* Al8C3N4 in R-3m: PBE volume 11.3 Å3/atom; vs experimental value: volume 10.93 Å³/atom (diffraction)
* In5GaNAs5 in Cm, +0.75% axial strain in the [001] direction: LDA volume 24.4 Å3/atom
* In4B2NSb5 in P3m1: PBEsol volume 23.2 Å3/atom
* T′-phase La2CuO4: PBEsol volume 14.0 Å3/atom; vs experimental value: La2CuO4 (Cmce): volume 13.58 Å³/atom (diffraction)
* ordered NiSi0.25Ge0.75 in Pmn2_1, +1% axial strain in the [001] direction: LDA volume 12.5 Å3/atom
* AgLiTa2O6 in Cmmm, at 12 GPa: PET-OMat-S+D3(BJ) (machine-learned potential) volume 11.1 Å3/atom
* ordered Ge0.25Si0.75O2 in Pmmm, (001) in-plane biaxial strain of +2.4%: rigid-ion Morse (force field) volume 8.9 Å3/atom
* WGe2SiO8 in Immm: PET-MAD-S 1.6 (machine-learned potential) volume 9.5 Å3/atom
* CdSnO3 in R32, (0001) in-plane biaxial strain of +1.5%: r2SCAN volume 13.1 Å3/atom
* ordered In0.8Al0.2P in R3m: PBEsol volume 24.4 Å3/atom
* InGa2Al2P5 in Imm2, (010) in-plane biaxial strain of -2.4%: PET-OMat-S (machine-learned potential) volume 21.2 Å3/atom
* TiSiO4 in C2: r2SCAN volume 17.5 Å3/atom
* InBPAs in P3m1: LDA volume 18.5 Å3/atom
* KTi2CP in P4mm, (110) in-plane biaxial strain of -2.25%: r2SCAN volume 21.2 Å3/atom
* ordered Na0.5Li0.5H in P4/mmm: PBE+D3(BJ) volume 10.5 Å3/atom
* Hf2ZrTiN4 in P2/m, (100) in-plane biaxial strain of -1%: PBEsol volume 10.9 Å3/atom
* 2H-SnS2: PBE+D3(BJ) volume 22.6 Å3/atom
* AgCu2Sn in Pm: PET-OMAD-S (machine-learned potential) volume 15.3 Å3/atom
* TiS3 in P2_1/m: PET-OMat-S+D3(BJ) (machine-learned potential) volume 17.6 Å3/atom; vs experimental value: volume 18.12 Å³/atom (293 K, diffraction)
* β-Ge3N4 in P6_3/m, +1.6% axial strain in the [0001] direction: PBE volume 12.8 Å3/atom
* CdHg4S5 in R3m: PET-MAD-S 1.6 (machine-learned potential) volume 26.0 Å3/atom
* 24R-SiC, at 4 GPa: PBE volume 10.3 Å3/atom; vs experimental value: SiC (24-layer polytype, R3m) at ambient pressure: volume 10.37 Å³/atom (diffraction)
* bcc In: rev-vdW-DF2 volume 27.6 Å3/atom; vs experimental value: In (I4/mmm): volume 25.49 Å³/atom (diffraction)
* CuRuCoNi in F-43m: PET-OMat-S (machine-learned potential) volume 12.0 Å3/atom
* Sr2ZrTiO6 in I4/m: PET-MAD-S 1.6 (machine-learned potential) volume 12.9 Å3/atom
* GaAl2N2As in I-4m2: rev-vdW-DF2 volume 14.6 Å3/atom
* Mo3CrN4 in P-3m1, P3m1 ordered phase, 12% dissimilar pairs: PBEsol volume 9.3 Å3/atom
* 2H-GaAs, (0001) in-plane biaxial strain of +2.4%: PET-OMat-S+D3(BJ) (machine-learned potential) volume 23.9 Å3/atom; vs experimental value: unstrained GaAs (F-43m): volume 22.59 Å³/atom (diffraction)
* Al3PAs2 in P3m1, +0.5% biaxial strain in the (11-20) plane: PBE volume 22.8 Å3/atom
* PbSi3C2Ge2 in P3m1: PBE volume 16.7 Å3/atom
* HfNCl in R-3m, (0001) in-plane biaxial strain of +1.5%: PBE+D3(BJ) volume 17.2 Å3/atom
* ordered InP0.375As0.625 in Pm, (001) in-plane biaxial strain of +1%: PET-OMat-S+D3(BJ) (machine-learned potential) volume 27.8 Å3/atom